Crystal, Symmetry, Functional, Result, experiment
TiMnPt, Pnma, r2SCAN, largest atomic moment 3.79 μB; magnetisation 0.80 T; size of the spin polarisation at Fermi level 19 %; lead of parallel spins over the best other order 16 meV per magnetic atom, -
CsMnBr3, P63/mmc, PBE, largest atomic moment 4.37 μB; magnetisation 0.00 T; lead of parallel spins over the best other order -50 meV per magnetic atom, "ordered moment = 3.3 μB (for Mn, extrapolated to 0 K, by neutron scattering)"
KMn2Cl6, Pc, r2SCAN, largest atomic moment 4.09 μB; magnetisation 0.47 T; size of the spin polarisation at Fermi level 100 %; lead of parallel spins over the best other order 32 meV per magnetic atom, -
Mn4PbBi3, P63/mmc, r2SCAN, largest atomic moment 4.11 μB; magnetisation 0.92 T; size of the spin polarisation at Fermi level 31 %; lead of parallel spins over the best other order 134 meV per magnetic atom, -